Calculated properties

r²SCAN predicts that ScZrZn17 (R3m, #160) has a volume of 14.8 Å³/atom.
r²SCAN gives LaAuZn2 (Cmcm) a volume of 20.5 Å³/atom.
r2SCAN+U+rVV10 gives CrHI4 (C2/c, #15) a volume of 36.6 Å³/atom.
r²SCAN predicts that Tb5Rh4Ge10 (P4/mbm) has a volume of 19.1 Å³/atom.
r2SCAN+rVV10 gives C3H7Br2NO2Pb (P21/c, #14) a volume of 12.5 Å³/atom. When C3H7Br2NO2Pb (P21/c) is measured, the volume is 12.67 Å³/atom (82 K, diffraction).
r²SCAN gives skutterudite EuPt4Ge12 a volume of 19.1 Å³/atom.
r2SCAN+rVV10 predicts that tin monotelluride (Cmcm, #63) has a volume of 31.7 Å³/atom. Measurements on SnTe (Fm-3m) find a volume of 31.55 Å³/atom (diffraction).
r²SCAN predicts that SrPt2Si (P6222, #180) has a volume of 20.3 Å³/atom.